Al₃Pt₂ in P3̄m1, no. 164, at 4 GPa by DFT-PBE -> (V − V0)/V0 -2.438 %
HgMg₂S₂Se in P3m1, no. 156 by DFT-PBEsol -> electron effective mass m* 0.11 m₀
PaIr3 in Pm-3m, -2.4% biaxial strain in the (001) plane by r2SCAN+SOC -> mean atomic volume 16.3 Å^3/atom [measured: unstrained PaIr3 (Pm-3m): volume 16.57 Å³/atom (diffraction)]
In2B2P3As in R3m by DFT (r2SCAN) -> enthalpy of formation 0.09 eV atom⁻¹
Zr2Pd3AlCl2 in I-4m2, at 1 GPa by PBE+D3(BJ) -> DOS within ~0.2 eV of EF 0.534 states/eV per atom
In₂B₂N₃P in P3m1, no. 156, on the lattice of Ga2B2N3P by rVV10 -> computed band gap 0.00 eV
SbNb₂VO₁₀ in Pm, no. 6 by DFT (r2SCAN) -> mean atomic volume 13.1 Å^3/atom
PbSiCSn in P3m1, no. 156 by rev-vdW-DF2 -> DOS within ~0.4 eV of EF 0.353 states/eV per atom
Ir₃Pt₂CoFe₂ in Pmm2, no. 25, -3% biaxial strain in the (010) plane by CHGNet 0.3.0 (machine-learned potential) -> mean atomic volume 13.3 Å^3/atom
FeB-type MnB in Pnma, +2% uniaxial strain along [100] by PW91 -> net magnetic moment μ 0.94 μB/atom [measured: unstrained MnB (Pnma): saturation moment per atom 0.96 μB]
Mg₃Cd₃S₅Se in Cm, no. 8 by PET-OMat-S (machine-learned potential) -> lowest optical phonon frequency at Γ (imaginary shown as negative) 42.08 cm⁻¹
ordered PtSi₀.₂₅Ge₀.₇₅ in Pm, no. 6, +3% biaxial strain in the (001) plane by DFT (r2SCAN) -> a-axis lattice constant 5.919 Å, b-axis lattice constant 3.785 Å, c 5.923 Å, calculated density 12.85 g/cm³, average nearest-neighbour interatomic distance 2.466 Å, shortest Pt–neighbor distance in the first coordination shell 2.393 Å
AuVTe2 in P-3m1 by PET-OMat-S (machine-learned potential) (remark: not the ground state) -> elastic modulus C11 104.2 GPa, elastic modulus C12 68.64 GPa, elastic modulus C13 53.20 GPa, elastic modulus C33 101.5 GPa, elastic modulus C44 -0.43 GPa, Γ-point frequency of the computational cell's topmost phonon branch 178.9 cm⁻¹
Fe2CoPt in Amm2 by DFT-PBE -> mean atomic volume 12.8 Å^3/atom
CoAgAl2 in P4/mmm, -3% biaxial strain in the (001) plane, other dimensions held by DFT-PBEsol (remark: without LO-TO splitting) -> top zone-centre optical mode 370 cm⁻¹
ordered Zn₀.₅Cd₀.₅Te in R3m, no. 160 by hybrid DFT (HSE06) -> computed band gap 1.50 eV
Mo₂NiKO₈ in P3̄m1, no. 164 by PBE+U -> enthalpy of formation -1.85 eV atom⁻¹
GaScCu₂O₄ in P3̄m1, no. 164 by DFT (r2SCAN) (remark: without LO-TO splitting) -> top zone-centre optical mode 753 cm⁻¹
TaCoCuAl in Pmm2 by optB86b-vdW -> DOS within ~0.2 eV of EF 0.669 states/eV per atom, mean carrier speed at the Fermi energy 3.301 10⁵ m/s
WHfO₄ in Pmmm, no. 47 by DFT-PBEsol -> DOS within ~0.4 eV of EF 0.486 states/eV per atom
CsCNSe in Pnma, no. 62 by MACE-MPA-0 (machine-learned potential) -> mean atomic volume 31.5 Å^3/atom
BP in P6₃/mmc, no. 194 by rev-vdW-DF2 -> mean atomic volume 15.9 Å^3/atom [measured: BP (F-43m): volume 11.77 Å³/atom (diffraction)]
AuS in F4̄3m, no. 216 by DFT-PBEsol -> computed band gap 0.00 eV
Sc3Zn in Pm-3m by RPBE -> computed band gap 0.00 eV
TlCdHg₄Sr₂ in R3̄m, no. 166 by DFT-PBE -> bulk modulus B 30 GPa
MoP in P6₃/mmc, no. 194, +3% biaxial strain in the (10-10) plane by WC -> DOS within ~0.2 eV of EF 0.454 states/eV per atom
MnAl2Te4 in I-42m, +1.8% shear strain between [001] and [100] by HSEsol -> net magnetic moment μ 0.00 μB/atom
fluorite-type Al₂Cu in Fm3̄m, no. 225 by LDA (VWN) -> DOS within ~0.2 eV of EF 0.283 states/eV per atom, mean carrier speed at the Fermi energy 11.36 10⁵ m/s
brookite TiO₂ in Pbca, no. 61, +1.2% biaxial strain in the (001) plane by GFN1-xTB (tight binding) -> mean atomic volume 9.8 Å^3/atom [measured: unstrained TiO2 (Pbca): volume 10.72 Å³/atom (diffraction)]
Sc3GaN4 in P4/mmm by DFT (r2SCAN) -> computed band gap 0.63 eV
ordered ZnS₀.₆₂₅Se₀.₃₇₅ in P3m1, no. 156 by PET-OMat-S (machine-learned potential) -> mean atomic volume 21.5 Å^3/atom
ScInAl2O6 in R3 by MACE-MPA-0 (machine-learned potential) (remark: without LO-TO splitting) -> top zone-centre optical mode 669 cm⁻¹